{"formula": "La6GdSe8", "sg": "Fm-3m", "xc": "HSE06", "calculated band gap Eg [eV]": 0.00}
{"formula": "Al3B3N4As2", "sg": "P3m1", "case": "-1.5% biaxial strain parallel to (0001), zero out-of-plane strain", "xc": "rSCAN", "calculated band gap Eg [eV]": 0.00}
{"formula": "BaLaTi2N5", "sg": "P4/mmm", "xc": "r2SCAN", "average volume per atom [Å³/atom]": 14.3}
{"formula": "Mg4Sn3GeP8", "sg": "P1", "xc": "PET-MAD-S 1.6 (machine-learned potential)", "formation energy per atom [eV per atom]": -0.40}
{"formula": "Co4AgRu5", "sg": "P4/mmm", "case": "at the lattice parameters of Co4AgAl5", "xc": "PBEsol", "elastic stiffness c44 [GPa]": 204.6, "highest spin moment of any atom [μB]": 1.276}
{"formula": "Zr2PdSi2", "sg": "Immm", "xc": "SevenNet-0 (machine-learned potential)", "θD from the mean sound velocity [K]": 378.6}
{"formula": "higher manganese silicide Mn4Si7", "case": "+0.8% [001] uniaxial strain", "xc": "AM05", "directional harmonic mean hole mass ⟨1/mh*⟩⁻¹ [m0]": 1.902}
{"formula": "Li2CaPbCl6", "sg": "R3", "case": "+3% [0001] uniaxial strain", "xc": "HSE06", "average volume per atom [Å³/atom]": 25.1}
{"formula": "Ba3SrPo4", "sg": "Pm-3m", "xc": "LAK", "calculated band gap Eg [eV]": 1.83}
{"formula": "YSc2In2N5", "sg": "R3m", "case": "+2.25% [0001] uniaxial strain, lateral dimensions fixed", "xc": "PBEsol", "electron effective mass [m0]": 0.53}
{"formula": "CsRbV2N4", "sg": "F-43m", "case": "-3.6% biaxial strain in the (001) plane, other dimensions held", "xc": "r2SCAN", "calculated smallest direct gap [eV]": 0.866}
{"formula": "NiSeTe", "sg": "P213", "case": "at 7.5 GPa", "xc": "PBEsol", "average volume per atom [Å³/atom]": 17.5}
{"formula": "hexagonal TaSi2", "case": "+2% [11-20] uniaxial strain", "xc": "MACE-MPA-0 (machine-learned potential)", "average volume per atom [Å³/atom]": 14.6, "experimental value": "unstrained TaSi2 (P6422): volume = 14.47 Å³/atom (diffraction)"}
{"formula": "Ni2Ag2In5Bi", "sg": "P3m1", "case": "under 1.5 GPa pressure", "xc": "r2SCAN", "relative volume variation [%]": -2.120}
{"formula": "NiAu5In4", "sg": "C2/m", "xc": "PBEsol", "formation energy per atom [eV per atom]": -0.16}
{"formula": "α-cristobalite GeO2", "case": "biaxially strained by +1.6% in the (100) plane", "xc": "r2SCAN", "average volume per atom [Å³/atom]": 15.1, "experimental value": "unstrained GeO2 (P42/mnm): volume = 9.26 Å³/atom (diffraction)"}